{"formula": "yttrium gallium nitride Y2GaN3", "sg": "I4/mmm", "xc": "GGA-PBEsol", "bulk modulus B_0 [GPa]": 164}
{"formula": "pyrite-type PdS2", "sg": "Pa-3", "xc": "GGA-PBEsol", "remark": "doubtful: the cell is unstable against strain in DFT", "bulk modulus B_0 [GPa]": 115}
{"formula": "cadmium sulfide CdS", "sg": "F-43m", "case": "lattice fixed to that of CdSe", "xc": "PET-OMat-S+D3(BJ) (machine-learned potential)", "bulk modulus B_0 [GPa]": 30, "observed": "unstrained CdS (greenockite, P63mc): bulk modulus 62.7 GPa (single crystal, 298 K, adiabatic)"}
{"formula": "sodium cesium niobium selenide NaCsNbSe2", "sg": "P3m1", "xc": "PET-OMat-S (machine-learned potential)", "bulk modulus B_0 [GPa]": 24}
{"formula": "ZrSnS4", "sg": "P2/m", "xc": "PET-MAD-S 1.6+D3(BJ) (machine-learned potential)", "bulk modulus B_0 [GPa]": 35}
{"formula": "niobium nickel silicide NbNiSi", "sg": "F-43m", "xc": "GGA-PBE", "bulk modulus B_0 [GPa]": 176}
{"formula": "copper selenide Cu3Se2", "sg": "P4mm", "xc": "PET-OMAD-S (machine-learned potential)", "bulk modulus B_0 [GPa]": 79}
{"formula": "magnesium iron fluoride MgFeF4", "sg": "Cmmm", "xc": "PET-OMat-S (machine-learned potential)", "bulk modulus B_0 [GPa]": 92}
{"formula": "scandium aluminum oxide ScAlO3", "sg": "R32", "xc": "MACE-MPA-0+D3(BJ) (machine-learned potential)", "bulk modulus B_0 [GPa]": 198, "observed": "ScAlO3 (Pnma): bulk modulus 218 GPa (isothermal equation of state from diffraction to 5.2 GPa)"}
{"formula": "CCoO2Sr", "sg": "P4/mmm", "xc": "CHGNet 0.3.0 (machine-learned potential)", "bulk modulus B_0 [GPa]": 147}
{"formula": "Al2AsSb", "sg": "P3m1", "xc": "GGA-PBE", "bulk modulus B_0 [GPa]": 56}
{"formula": "cadmium mercury zinc selenide Cd3HgZnSe5", "sg": "Cc", "xc": "PET-OMAD-S (machine-learned potential)", "bulk modulus B_0 [GPa]": 54}
{"formula": "NbSi3C2Ge2", "sg": "P3m1", "xc": "MACE-MPA-0 (machine-learned potential)", "bulk modulus B_0 [GPa]": 130}
{"formula": "indium gallium aluminum phosphide InGaAlP3", "sg": "Imm2", "xc": "GGA-PBE", "bulk modulus B_0 [GPa]": 72}
{"formula": "LuNbO8Si2", "sg": "I-4m2", "xc": "GGA-PBEsol", "bulk modulus B_0 [GPa]": 219}
{"formula": "hcp Cd", "sg": "P6_3/mmc", "xc": "GGA-PBEsol", "bulk modulus B_0 [GPa]": 57, "observed": "bulk modulus 47.7 GPa"}
{"formula": "indium yttrium aluminum nitride In2YAlN4", "sg": "Pm", "xc": "PET-OMAD-S (machine-learned potential)", "bulk modulus B_0 [GPa]": 137}
{"formula": "Hg2Se3Te3Zn4", "sg": "P3m1", "xc": "Stillinger-Weber (force field)", "bulk modulus B_0 [GPa]": 59}
{"formula": "indium gallium scandium nitride InGaSc2N4", "sg": "P-42m", "case": "lattice fixed to that of InGaAl2N4", "xc": "GGA-PBE", "bulk modulus B_0 [GPa]": 258}
{"formula": "magnesium mercury fluoride Mg3HgF8", "sg": "C2/m", "xc": "WC", "bulk modulus B_0 [GPa]": 73}
{"formula": "AlBP2", "sg": "P-6m2", "xc": "PBE+D3(BJ)", "bulk modulus B_0 [GPa]": 55}
{"formula": "Fe-Co-Pt compound Fe2Co7Pt", "sg": "P3m1", "xc": "EAM (force field)", "bulk modulus B_0 [GPa]": 174}
{"formula": "γ-GaSe", "xc": "PET-OMAD-S+D3(BJ) (machine-learned potential)", "bulk modulus B_0 [GPa]": 39, "observed": "GaSe (P-6m2): bulk modulus 28.6 GPa (the Reuss average, which is a lower bound, from measured elastic constants)"}
{"formula": "YInN2", "sg": "P4/mmm", "xc": "r²SCAN", "bulk modulus B_0 [GPa]": 169}